Ba6SnSiO2 (P4/mmm) was studied in SevenNet-l3i5 (machine-learned potential), where its frequency of the lowest Γ-point optical mode (negative values denote imaginary frequencies) equals -27.09 1/cm.
ZrNbTa2Ge2 (P4mm, #99) was studied in r²SCAN, where its mean density of states in a window of roughly ±0.2 eV centred on E_F equals 0.404 states/eV per atom.
rhombohedral double perovskite Ba2BiTaO6 was studied in HSE06@PBE, where its computed bandgap energy equals 3.66 eV. In experiments on Ba2BiTaO6 (R-3), the band gap is 3.2 eV (film, 40 nm, optical absorption).
BaZn2Si (P6_3/mmc, #194) was studied in r²SCAN, where its crystallographic density D_x equals 5.227 g cm⁻³, its lattice constant a equals 4.316 Å and its unit-cell parameter c equals 11.66 Å.
Within MGGAC, K3NiO2 (P4_2/mnm, #136) is found to have an electron spin polarization in an energy window around E_F of -100 % and a largest on-site spin moment of 0.797 μB.
Within r²SCAN, Pt4Ni5 (I4/mmm) (+1.6% biaxial strain in the (001) plane) is found to have a mean density of states in a window of roughly ±0.2 eV centred on E_F of 1.209 states/eV per atom, an electron spin polarization in an energy window around E_F of -69.47 % and a largest on-site spin moment of 0.934 μB.
CdHg2S2Se (R3m, #160) (-2.25% biaxial strain parallel to (0001)) was studied in GAM, where its average volume per atom equals 28.4 Å³/atom.
Within MACE-MPA-0 (machine-learned potential), BaAu2 (P6/mmm, #191) is found to have an average volume per atom of 29.6 Å³/atom. When it is measured, the volume is 27.44 Å³/atom (diffraction).